Calculated properties

Within BEEF-vdW, double perovskite FeNaCs2Cl6 in Fm-3m is found to have a unit-cell parameter a of 10.621 Å. As measured, it has a = 10.34 Å (300 K, diffraction).

Within vdW-DF3-opt2, monoclinic CuF2 in P21/c is found to have a unit-cell parameter a of 3.349 Å, a b lattice parameter of 4.571 Å, a lattice constant c of 5.332 Å and a ∠(a, c) of 120.40 °. As measured, it has a = 3.302, b = 4.56, c = 5.352 Å (295 K, powder X-ray diffraction, on the paper's own axes).

CuSiO3·H2O in R-3 was studied in HSEsol, where its unit-cell parameter a equals 14.493 Å and its lattice constant c equals 7.684 Å. Experiment gives it a = 14.566, c = 7.778 Å (dioptase, single crystal, X-ray diffraction).

tetragonal BaC2 in I4/mmm was studied in r2SCAN meta-GGA, where its unit-cell parameter a equals 4.378 Å and its lattice constant c equals 7.243 Å. Experiment gives BaC2 (I4/mmm) a = 4.41, c = 7.07 Å (CaC2 type).

Be4B in P4/nmm was studied in AM05, where its unit-cell parameter a equals 3.336 Å and its lattice constant c equals 7.002 Å. In experiments on it, a = 3.365, c = 7.05 Å (tetragonal).

Within DFT (PBEsol), intermetallic RuIn3 in P42/mnm is found to have a unit-cell parameter a of 6.983 Å and a lattice constant c of 7.234 Å. Experiment gives it a = 7.003, c = 7.247 Å (diffraction).

C15 Rh2Sm was studied in vdW-DF-cx, where its unit-cell parameter a equals 7.509 Å. In the lab, it shows a = 7.505 Å (diffraction).

chromium oxide (Cr2O3) in R-3c was studied in r2SCAN+D3, where its unit-cell parameter a equals 4.931 Å and its lattice constant c equals 13.612 Å. Experiment gives it a = 4.961, c = 13.599 Å.

orthorhombic CaSiN2 was studied in r2SCAN-L, where its unit-cell parameter a equals 5.110 Å, its b lattice parameter equals 10.172 Å and its lattice constant c equals 14.788 Å. Experiment gives CaSiN2 (Pbca) a = 5.123, b = 10.207, c = 14.823 Å (150 K, X-ray diffraction, on the paper's own axes).

Within B3LYP, magnesium niobium oxide (Mg4Nb2O9) in P-3c1 is found to have a unit-cell parameter a of 5.181 Å and a lattice constant c of 14.126 Å. As measured, it has a = 5.171 Å (Nb2Mn4O9 type).

Heusler SnHfRu2 in Fm-3m was studied in r2SCAN0, where its unit-cell parameter a equals 6.364 Å.

Within BLYP, CaCl2-type CaBr2 in Pnnm is found to have a unit-cell parameter a of 6.954 Å, a b lattice parameter of 7.002 Å and a lattice constant c of 4.447 Å. In experiments on CaBr2 (Pnnm), a = 6.584, b = 6.871, c = 4.342 Å (diffraction, on the paper's own axes).

iron pyrite (FeS2) was studied in HSEsol, where its unit-cell parameter a equals 5.353 Å. When FeS2 (Pa-3) is measured, a = 5.417 Å (pyrite).

beta-Nb3Br8 was studied in vdW-DF3-opt2, where its unit-cell parameter a equals 7.065 Å and its lattice constant c equals 38.571 Å. In experiments on it, a = 7.08, c = 38.975 Å (diffraction).

vacancy-ordered double perovskite Rb2SnBr6 in Fm-3m was studied in r2SCAN meta-GGA, where its unit-cell parameter a equals 10.762 Å. Measurements on Rb2SnBr6 (Fm-3m) find a = 10.577 Å (single crystal, 101 K, single-crystal X-ray diffraction).

Within DFT (PBEsol), tetragonal KO2 in I4/mmm is found to have a unit-cell parameter a of 3.857 Å and a lattice constant c of 6.588 Å. Experimentally, it has a = 5.72 Å (C11a type, tetragonal, face-centred tetragonal cell setting).

Cr5Ge3 in I4/mcm was studied in revTPSS, where its unit-cell parameter a equals 9.290 Å and its lattice constant c equals 4.691 Å. When it is measured, a = 9.427, c = 4.786 Å (D8m).

Within DFT (PBE), δ-AlO2H in Pmn21 is found to have a unit-cell parameter a of 2.863 Å, a b lattice parameter of 4.267 Å and a lattice constant c of 4.772 Å. Experiment gives AlO2H (Pmn21) a = 2.83 Å (single crystal, 295 K, single-crystal X-ray diffraction, on the paper's own axes).

Within PBE0, FeSi-type ReSi is found to have a unit-cell parameter a of 4.754 Å. As measured, it has a = 4.774 Å (FeSi type).

NaB3O5 in P21/c was studied in r2SCANh, where its unit-cell parameter a equals 8.909 Å, its b lattice parameter equals 11.061 Å, its lattice constant c equals 12.041 Å and its ∠(a, c) equals 90.39 °.

Within r2SCAN meta-GGA, half-Heusler MnNiSb in F-43m is found to have a unit-cell parameter a of 5.890 Å. As measured, it has a = 5.945 Å (295 K, powder X-ray diffraction).

CaSnO3 in Pnma was studied in r2SCAN+D3, where its unit-cell parameter a equals 5.669 Å, its b lattice parameter equals 7.869 Å and its lattice constant c equals 5.494 Å. In experiments on CaSnO3 (Pnma), a = 3.92 Å (perovskite, on the paper's own axes).

Within vdW-DF3-opt2, RbTi2(PO4)3 in R-3c is found to have a unit-cell parameter a of 8.349 Å and a lattice constant c of 23.744 Å. Experimentally, RbTi2(PO4)3 (R-3c) has a = 8.35, c = 23.43 Å (rhombohedral).

barium aluminum selenide (BaAl4Se7) in Pc was studied in HSEsol, where its unit-cell parameter a equals 7.611 Å, its b lattice parameter equals 6.491 Å, its lattice constant c equals 14.671 Å and its ∠(a, c) equals 121.04 °.